DFT results

Within DFT-PBEsol, Ga2InSb3 (space group No. 156) (remark: doubtful) is found to have an elastic stiffness coefficient c44 of 22.95 GPa, a Poisson's ratio (Voigt–Reuss–Hill average) of 0.292, an empirically predicted hardness HV of 3.470 GPa, a polycrystalline longitudinal sound velocity of 3.738 km/s, a polycrystalline transverse sound velocity of 2.025 km/s and a ΘD (elastic) of 215.1 K.
willemite-II Si3N4 (space group I-43d) was studied in PW91, where its calculated band gap equals 4.02 eV. In experiments on Si3N4 (amorphous), the band gap is 5.0 eV (approximate value).
Within DFT-PBE, TiHf2O6 (space group C222) is found to have a calculated band gap of 4.24 eV.
Within DFT-PBE, t-HfO2 (under 5 GPa) is found to have a frequency of the lowest Γ-point optical mode (negative values denote imaginary frequencies) of 86.08 cm⁻¹ and an average ε∞ of 5.050. Measurements on HfO2 (phase not stated) at ambient pressure find an electronic permittivity of 4 (refractive index squared).
CoSb3V5 (space group No. 193) was studied in DFT-PBE, where its maximum local spin moment equals 0.400 Bohr magnetons.
In4BP4As (space group Imm2) was studied in SCAN (remark: doubtful: the gap is so narrow that the bands may be inverted), where its me* equals 0.10 m0.
Within DFT-PBE, ReS4V (space group No. 187) (ε_biax = -1.5% in the (0001) plane) is found to have a density of electronic states g(E) within roughly 0.2 eV on either side of the Fermi level of 0.790 states/eV per atom.
NbO5W (space group No. 38) was studied in DFT-PBE, where its volume equals 13.8 Å³ per atom.
Within PET-OMat-S (machine-learned potential), Hg3ZnSSe3 (space group R3m) is found to have a heat of formation of -0.30 eV per atom.
Within DFT-PBEsol, Ag2Cu2O6Te (space group No. 12) (remark: doubtful) is found to have a heat of formation of -0.58 eV per atom.
Within DFT-PBE, Li2S7SrTa2 (space group No. 139) (remark: doubtful: it includes the strain energy of another functional's geometry) is found to have a heat of formation of -1.11 eV per atom.
Within PET-MAD-S 1.6 (machine-learned potential), Al2B4N5As (space group Cm) (remark: doubtful: it includes the strain energy of another functional's geometry) is found to have a heat of formation of -0.86 eV per atom.
SnZnTe2 (space group R-3m) was studied in RPBE, where its density of electronic states g(E) within roughly 0.2 eV on either side of the Fermi level equals 0.306 states/eV per atom and its average electron speed at the Fermi level equals 6.894 10⁵ m/s.
Within DFT-PBE, O6Pb2TiZr (space group No. 123) is found to have a volume of 13.5 Å³ per atom.
rock-salt InTe was studied in DFT-PBEsol, where its density of electronic states g(E) within roughly 0.2 eV on either side of the Fermi level equals 0.458 states/eV per atom.
Within DFT-r2SCAN, CuGa (space group No. 123) is found to have a density of electronic states g(E) within roughly 0.2 eV on either side of the Fermi level of 0.307 states/eV per atom.
Within PBEsol+D3(BJ)-ATM, NbO6RuSr2 (space group No. 87) (ε_biax = -0.75% in the (001) plane) is found to have a net spin moment of 0.10 μ_B/atom.
PtMn (space group P4/mmm) (-1% biaxial strain in the (110) plane) was studied in DFT-PBEsol (remark: not the ground state), where its volume equals 14.3 Å³ per atom. Experimentally, unstrained PtMn (P4/mmm) has a volume of 14.66 Å³/atom (diffraction).
AuHg3 (space group No. 194) was studied in PBE+D4 (remark: doubtful: it includes the strain energy of another functional's geometry), where its heat of formation equals 0.10 eV per atom.
Within DFT (LDA), AlCl2CuF2 (space group No. 99) is found to have a me* of 0.29 m0.
YSc2InN4 (space group I4/mmm) was studied in PET-OMAD-S (machine-learned potential), where its heat of formation equals -1.39 eV per atom.
N2SiZn (space group No. 156) (ε_[1-100] = -0.8%, uniaxial) was studied in PET-OMAD-S (machine-learned potential), where its volume equals 10.4 Å³ per atom.
rock-salt NSc (space group No. 225) (ε_biax = -1.5% in the (001) plane) was studied in B3LYP, where its calculated minimum vertical band gap equals 2.342 eV. When unstrained NSc (rock-salt, Fm-3m) is measured, the smallest direct gap is 2.1 eV.
Within PET-OMat-S (machine-learned potential), CoCuTa (space group No. 63) is found to have a frequency of the lowest Γ-point optical mode (negative values denote imaginary frequencies) of -31.50 cm⁻¹.